{"formula": "HfTa2W2C5", "sg": "Imm2", "case": "+2.4% uniaxial strain along [010]", "xc": "SevenNet-l3i5 (machine-learned potential)", "volume [Å³/atom]": 11.3}
{"formula": "Fe5Co4Mn", "sg": "P4/mmm", "xc": "PBEsol", "density of states within about 0.2 eV of the Fermi level [states/eV per atom]": 0.959, "spin polarisation near the Fermi level [%]": -23.66, "largest spin moment on one atom [μB]": 2.681}
{"formula": "SrAl2Se4", "sg": "Cccm", "xc": "r2SCAN", "volume [Å³/atom]": 27.1}
{"formula": "VB2", "sg": "P6/mmm", "case": "in the TaB2 lattice", "xc": "PET-OMat-S (machine-learned potential)", "shear modulus (Hill average) [GPa]": 137.6, "Young's modulus (Hill average) [GPa]": 304.3, "elastic constant C11 [GPa]": 427.3, "elastic constant C12 [GPa]": 35.63, "elastic constant C13 [GPa]": 28.47, "elastic constant C33 [GPa]": 195.0, "observed": "unstrained VB2 (P6/mmm): Young's modulus = 510 GPa"}
{"formula": "Al12Sb3PAs8", "sg": "Cm", "case": "ε_biax = +1% in the (001) plane", "xc": "PBE", "lattice constant a [Å]": 13.82, "lattice constant b [Å]": 12.52, "lattice constant c [Å]": 7.096, "density [g/cm³]": 3.632, "mean distance to the nearest neighbour [Å]": 2.498, "shortest distance from P to its first shell of neighbours [Å]": 2.413}
{"formula": "MgCd2Se3", "sg": "Immm", "xc": "PBEsol", "volume [Å³/atom]": 21.8}
{"formula": "MoAsF", "sg": "R3m", "xc": "r2SCAN", "remark": "doubtful", "hole mass (harmonic mean over directions) [m_e]": 1.640}
{"formula": "MgZn3Se4", "sg": "P3m1", "case": "+3% biaxial strain in the (0001) plane", "xc": "PET-OMAD-S (machine-learned potential)", "energy relative to the unstrained cell [meV/atom]": 13.68, "mean in-plane stress, positive in tension [GPa]": 3.015}
{"formula": "ordered Si0.5Ge0.5", "sg": "R-3m", "xc": "PBE", "calculated smallest direct gap [eV]": 0.372}
{"formula": "Ta2CrC3", "sg": "Immm", "case": "ε_biax = +2% in the (001) plane", "xc": "PBEsol", "longest distance from Ta to its first shell of neighbours [Å]": 2.230, "strain normal to the (001) plane [%]": -1.409}
{"formula": "Li2CdSiO4", "sg": "C2/m", "case": "ε_biax = +2.4% in the (001) plane", "xc": "PET-OMAD-S (machine-learned potential)", "volume [Å³/atom]": 10.0, "observed": "unstrained Li2CdSiO4 (Pnma): volume = 11.11 Å³/atom (diffraction)"}
{"formula": "cubic SrTiO3", "sg": "Pm-3m", "xc": "PBEsol", "energy of formation [eV/atom]": -3.26, "observed": "formation enthalpy = -1670.7 kJ/mol (cubic, 298 K)"}
{"formula": "Al2O3", "sg": "C2/m", "case": "P = 7.5 GPa", "xc": "PBEsol", "volume [Å³/atom]": 9.1, "observed": "Al2O3 (C2/m) at ambient pressure: volume = 9.37 Å³/atom (diffraction)"}
{"formula": "CoPt2Si6", "sg": "Immm", "xc": "PBE", "volume [Å³/atom]": 15.1}
{"formula": "ordered Sc0.6Al0.4N", "sg": "R-3m", "case": "ε_biax = -1.5% in the (0001) plane", "xc": "PBE", "volume [Å³/atom]": 10.0}
{"formula": "low cristobalite (SiO2)", "case": "P = 3 GPa", "xc": "PBEsol", "hole mass (harmonic mean over directions) [m_e]": 1.957}
{"formula": "Al2AsBi", "sg": "P3m1", "xc": "mBJ", "remark": "doubtful: the gap is so narrow that the bands may be inverted", "hole mass (harmonic mean over directions) [m_e]": 0.160}
{"formula": "MoZrS4", "case": "ultrathin sheet", "xc": "PBE", "energy of formation [eV/atom]": -1.04}
{"formula": "FeNi", "sg": "Pmmn", "case": "in the PdNi lattice", "xc": "PBEsol", "remark": "doubtful", "mean Fermi velocity [10⁵ m/s]": 2.720}
{"formula": "Bi2FeAlO6", "sg": "R3", "case": "ε_biax = -2% in the (0001) plane", "xc": "PBEsol", "remark": "not the ground state", "strain normal to the (0001) plane [%]": 1.470}
{"formula": "ordered SrZr0.5Ti0.5O3", "sg": "P4/mmm", "xc": "PBE", "volume [Å³/atom]": 13.4}
{"formula": "rock salt TaC", "xc": "LDA", "remark": "doubtful; without LO-TO splitting", "top optical phonon [cm-1]": 569}
{"formula": "ordered CdS0.875Se0.125", "sg": "P3m1", "xc": "HSE06+D3(BJ)", "calculated smallest direct gap [eV]": 1.877}
{"formula": "La2YTi3O9", "sg": "P4/mmm", "case": "on the lattice of La2YAl3O9", "xc": "r2SCAN", "mean distance to the nearest neighbour [Å]": 2.023, "mean distance from the Ti site to its 6 nearest neighbours [Å]": 1.877}
{"formula": "TiNbGeSi3", "sg": "C2", "case": "+1% uniaxial strain along [100]", "xc": "SevenNet-0 (machine-learned potential)", "energy relative to the unstrained cell [meV/atom]": 0.653, "uniaxial stress, positive in tension [GPa]": 1.373}
{"formula": "HfRuN2", "sg": "P-6m2", "xc": "PET-OMat-S (machine-learned potential)", "energy of formation [eV/atom]": -0.24}
{"formula": "rock-salt RbCl", "sg": "Fm-3m", "xc": "GW (G₀W₀@LDA)", "calculated smallest direct gap [eV]": 7.712, "observed": "band gap = 8.5 eV (rock salt, mostly low-temperature values)"}
{"formula": "TaNiGa2", "sg": "I4/mmm", "case": "in the TaNiAl2 lattice", "xc": "rev-vdW-DF2", "density of states within about 0.2 eV of the Fermi level [states/eV per atom]": 1.112, "mean Fermi velocity [10⁵ m/s]": 2.351, "largest spin moment on one atom [μB]": 0.000}
{"formula": "LaLuAl2O6", "sg": "R32", "xc": "AM05", "hole mass (harmonic mean over directions) [m_e]": 0.940}
{"formula": "Lu2CoGa8", "sg": "P4/mmm", "xc": "PBE", "lattice constant a [Å]": 4.201, "lattice constant c [Å]": 10.98, "density [g/cm³]": 8.278, "mean distance to the nearest neighbour [Å]": 2.735, "observed": "a = 4.181, c = 10.903 Å (tetragonal Ho2CoGa8 type, powder XRD)"}
{"formula": "ordered Ba0.5Sr0.5RuO3", "sg": "Amm2", "xc": "PBEsol", "lattice constant a [Å]": 7.450, "lattice constant b [Å]": 3.240, "lattice constant c [Å]": 10.28, "density [g/cm³]": 7.000, "mean distance to the nearest neighbour [Å]": 2.106, "shortest distance from Sr to its first shell of neighbours [Å]": 2.529}
{"formula": "ordered Cd0.5Zn0.5O", "sg": "R-3m", "case": "in the MgZnO2 lattice", "xc": "r2SCAN", "calculated band gap [eV]": 1.07}